Computed values

formula, space group, case, expt., functional, remark, result
HfTaW, #74, -, -, SevenNet-0 (machine-learned potential), -, incompressibility 190 GPa
Ba2FeTaO6, #123, -, -, PET-OMat-S (machine-learned potential), -, elastic tensor component C44 96.46 GPa; Poisson's ratio (Hill) 0.235; aggregate compressional wave velocity V_P 6.034 km/s; S-wave velocity of the polycrystalline material 3.551 km/s; Debye temperature from elastic constants 487.5 K
GaAl2As3, Imm2, +1% biaxial strain in the (001) plane, -, DFT (PBEsol), -, unit-cell parameter a 4.064 Å; b lattice parameter 12.19 Å; c 5.626 Å; crystal density 4.154 g cm⁻³; mean nearest-neighbour (NN) spacing 2.469 Å; shortest As–neighbor distance in the first coordination shell 2.468 Å
CdI2, -, "sheet, +2.25% biaxial strain in its plane", -, DFT (PBE), -, strain energy E_s 4.572 meV atom⁻¹; mean in-plane stress (σ_xx + σ_yy)/2 (negative in compression) 0.657 N/m
Cs2AuMnCl6, P-3m1, -, -, DFT (PBE), -, unit-cell parameter a 7.397 Å; c 6.370 Å; crystal density 4.019 g cm⁻³; mean nearest-neighbour (NN) spacing 2.755 Å
CdZnF4, I41/a, -, -, HSE06@PBE, -, theoretical energy gap 5.6 eV
SnGe, F-43m, -, -, AM05, -, theoretical energy gap 0.0 eV
HfZrTi2O8, #89, -4.5% [110] uniaxial strain, -, r2SCAN meta-GGA, -, average lateral strain 1.692 %
Hf2TiVO8, Cm, +1.2% biaxial strain in the (001) plane, -, DFT (PBEsol), -, magnetic moment per atom 0.1 μ_B/atom
NiO, #216, -, NiO (Fm-3m): volume 9.12 Å³/atom (diffraction), DFT-LDA, -, volume per atom 10 Å3/atom
Zr3TiGaAl3, #6, -, -, PW91, doubtful: it includes the strain energy of another functional's geometry, ΔE_f -0.4 eV/atom
CeMg2Si2-type BaPd2As2, -, -, -, DFT (PBE), -, ΔE_f -0.8 eV/atom
Sb2Te3, #166, (0001) in-plane biaxial strain of -1%, unstrained Sb2Te3 (R-3m): volume 31.24 Å³/atom (diffraction), PBE+D3(BJ), -, volume per atom 31 Å3/atom
LaAu3SiAl, #10, -, -, optB88-vdW, -, volume per atom 20 Å3/atom
Ga2PAs, #216, -, -, GFN1-xTB (tight binding), -, volume per atom 23 Å3/atom
HfTi2MoO8, #65, -, -, r2SCAN meta-GGA, -, magnetic moment per atom 0.2 μ_B/atom